First-principles data

Experimentally, unstrained HfMn2 (P63/mmc) has a volume of 14.79 Å³/atom (diffraction). LDA gives HfMn2 in P63/mmc ((11-20) biaxial strain, ε = +1%) a cell volume per atom of 13 Å^3/atom.

BLYP gives Ge4Ni2PdRu in Pm ((001) biaxial strain, ε = +0.5%) a cell volume per atom of 16 Å^3/atom.